Computed values

r²SCAN+rVV10 predicts that a neutral Mo antisite on the Se site (next to 2 Mo and 1 W) in a sheet of Mo1 Se6 V1 W1 (27-site supercell) (remark: doubtful) has a net spin moment of the cell of 1 μB and a largest spin moment on one atom of 1.093 μB. PBEsol predicts that a (11-20)-oriented Ce1 Cs1 S2 surface [No. 166] (4.2 Å thick) (remark: doubtful: the gap is so narrow that the bands may be crossed or inverted) has a theoretical band gap of 0.05 eV. r2SCAN predicts that a (010)-oriented Cl1 O3 Se1 Sm1 surface [No. 62] (3.6 Å thick) has an electron affinity of 5.86 eV. r2SCAN gives CoPO4 [Pnma] (remark: not the ground state) a lattice constant a of 9.564 Å, a lattice constant b of 5.844 Å and a lattice constant c of 4.826 Å. OFR2 predicts that a neutral Al vacancy (site 9 of 9) in InAl9Sb10 [P1] (40-atom cell, from the pure elements) (remark: doubtful: it includes the strain energy of another functional's geometry) has a formation energy of 2.65 eV. r2SCAN predicts that a neutral Al vacancy (site 4 of 5) in Al7 In1 N8 [No. 8] (32-site supercell) has a mean outward shift of the defect site's first shell of neighbours of 0.214 Å and a largest shift of a host atom of 0.267 Å. r²SCAN+D3(BJ) gives Zn3SSeTe [Imm2] (remark: doubtful: it includes the strain energy of another functional's geometry) a formation energy of -0.75 eV/atom. OFR2 gives a neutral O vacancy (4-fold site) in BiRu3O6 [R3] (30-atom cell) a density of states within about 0.4 eV of the Fermi level of 0.653 states/eV per atom. HSE12s predicts that a (10-10)-oriented Hf2 Zr7 surface [No. 189] (7.5 Å thick) (remark: doubtful: it includes the strain energy of another functional's geometry) has a surface energy of 1.93 J/m2. HSE06 gives Ni1 Rh3 [No. 69] a net magnetic moment of 0.55 μB/atom. Experimentally, Co (Fm-3m) has a volume of 11.17 Å³/atom (diffraction). LDA predicts that Co [No. 225] has a volume of 10.0 Å³/atom. PBEsol gives Pb substituting for Li in B1 Li1 Mn1 O3 [No. 174] (site fraction 1/6) (remark: not the ground state) a net spin moment of the cell of 29 μB and a largest spin moment on one atom of 4.144 μB.